Compound, Space group, System, Method, Remark, Result, observed
W, Im-3m, "(111) surface, 15.6 Å film", PBE, -, mean nearest-neighbor separation 2.658 Å; geometric slab thickness excluding atomic radii 14.14 Å; smallest interatomic separation 2.498 Å, -
(110)-oriented β1-ZnNi surface, "P4/mmm, #123", 11.3 Å thin film, LDA, doubtful: it includes the strain energy of another functional's geometry, specific surface energy 2.64 J m-2, -
TiZrO4, "Pc, #7", -, LDA, -, formation energy from the elements -3.63 eV/atom, "TiZrO4 (orthorhombic alpha-PbO2 type, disordered, Pbcn): formation enthalpy = -3.481 eV/atom (powder, 298 K, oxide-melt solution calorimetry with tabulated oxide enthalpies)"
(001)-oriented rocksalt NaF surface, "Fm-3m, #225", 9.3 Å thin film, PBEsol, -, E_vac − E_CBM 1.06 eV, -
FeMnSe2, "P-4m2, #115", -, rev-vdW-DF2, -, lattice parameter along the a axis 3.541 Å; unit-cell parameter c 5.774 Å; ρ_calc 6.162 g/cm³; mean nearest-neighbor separation 2.376 Å; average interlayer distance d 5.774 Å, -
Ga2TeSe, "P3m1, #156", -, PBE+D3+SOC, -, calculated minimum vertical band gap 0.265 eV, "GaTe0.5Se0.5 (alloy, monoclinic, C2/m): band gap = 1.8 eV (nanostructure, photoluminescence)"
Ruddlesden–Popper NiK2F4, -, -, PBE+U, -, maximum site-projected spin moment 1.763 Bohr magnetons, "ordered moment = 2 μB (NiK2F4 type, for Ni)"
(001)-oriented IrTiSi2 surface, "P2_1/m, #11", 6.0 Å thin film, PBEsol, -, WF 4.92 eV, -
(11-20)-oriented Pb2STe surface, "R-3m, #166", 4.4 Å thin film, HSE06, -, calculated minimum vertical band gap 2.208 eV, -
Ba2TiMnO6, Fm-3m, -, WC, not the ground state, maximum site-projected spin moment 2.519 Bohr magnetons, -
(11-20)-oriented Zn4MgS5 surface, "R3m, #160", 3.9 Å thin film, HSEsol, -, E_vac − E_CBM 2.84 eV, -
PtSnSSe3, "P3m1, #156", -, PBE+D3(BJ), -, lattice parameter along the a axis 3.772 Å; unit-cell parameter c 10.66 Å, -
Al2MgO4 spinel, Fd-3m, -, LDA, -, formation energy from the elements -3.39 eV/atom, "formation enthalpy = -2300.3 kJ/mol, or -3.4059 eV/atom (spinel, 298 K)"
Ti2ZrPb3O9, "Cm, #8", -, PBEsol, -, lattice parameter along the a axis 10.11 Å; cell parameter along the b axis 5.600 Å; unit-cell parameter c 6.974 Å, -
Sb2SSeI2, "Pmn2_1, #31", "H_i (q = 0), calculated in a cell of 24 atoms", PBE+D3(BJ), -, maximum atomic displacement in the host lattice 0.284 Å, -
MgZnO2, Cm, "(010) surface, 4.9 Å film", r2SCAN, -, mean nearest-neighbor separation 1.900 Å; geometric slab thickness excluding atomic radii 3.261 Å; smallest interatomic separation 1.859 Å, -
HfSSe, "P-3m1, #164", "P_S, 1 out of 8", HSE06, doubtful, net spin magnetic moment per cell 0.000 Bohr magnetons; maximum site-projected spin moment 0.000 Bohr magnetons, -
(110)-oriented GaSb surface, -, 10.8 Å thin film, PET-MAD-S 1.6 (machine-learned potential), -, specific surface energy 0.58 J m-2, -
Al2CuNi, "P4/mmm, #123", -, PBEsol, -, frequency of the lowest Γ-point optical mode (negative values denote imaginary frequencies) 153.4 cm-1, -
Ni2GeSi, "Pmm2, #25", -, PBE, -, mean density of states in a window of roughly ±0.2 eV centred on EF 0.310 states/eV per atom; average band velocity magnitude at EF 5.822 10⁵ m/s, -
V2CrTa2N5, "P3m1, #156", -, PBEsol, -, mean density of states in a window of roughly ±0.4 eV centred on EF 0.280 states/eV per atom, -
SnTi2SiO8, "I-4m2, #119", -, r2SCAN, -, atomic volume 10.8 A^3/atom, -
(10-10)-oriented MgCsCl3 surface, "P6_3/mmc, #194", 12.5 Å thin film, PBEsol, -, E_vac − E_CBM 1.08 eV, -
monoclinic HfO2, "P2_1/c, #14", -, HSE06@PBE, -, calculated minimum vertical band gap 5.932 eV, "smallest direct gap = 5.61 eV (monoclinic, powder, 300 K, diffuse reflectance)"
MoTiN, "I-4m2, #119", -, PET-OMAD-S (machine-learned potential), -, formation energy from the elements -0.98 eV/atom, -
VHfO4, "Pmc2_1, #26", -, r2SCAN, doubtful: it includes the strain energy of another functional's geometry, formation energy from the elements -3.11 eV/atom, -
(100)-oriented GaInSTe surface, "Pmn2_1, #31", 8.2 Å thin film, MACE-MPA-0+D3(BJ) (machine-learned potential), -, specific surface energy 0.23 J m-2, -
MoO3, -, "P_O (site 1 of 3) in a sheet, 16.7% P doping", PBEsol, -, lattice parameter along the a axis 3.483 Å; cell parameter along the b axis 3.793 Å; thickness between the outermost atoms 7.360 Å; average nearest-neighbor distance at the doped site 2.289 Å; per-atom area change ΔA/A0 -7.005 %, -
HgCd5S6, "Pm, #6", "V_S (q = 0) (site 4 of 6), pure-element reservoirs, 24-atom supercell", MS2, doubtful: it includes the strain energy of another functional's geometry, formation energy E_f 1.91 eV, -
(0001)-oriented corundum-type Lu2S3 surface, -, 12.0 Å thin film, PBE, -, E_vac − E_CBM 4.90 eV, -
CaHgGeSb2, P-6m2, -, TPSS, -, mean density of states in a window of roughly ±0.4 eV centred on EF 0.521 states/eV per atom, -
AlInNSb, "R3m, #160", -, LDA, -, atomic volume 20.6 A^3/atom, -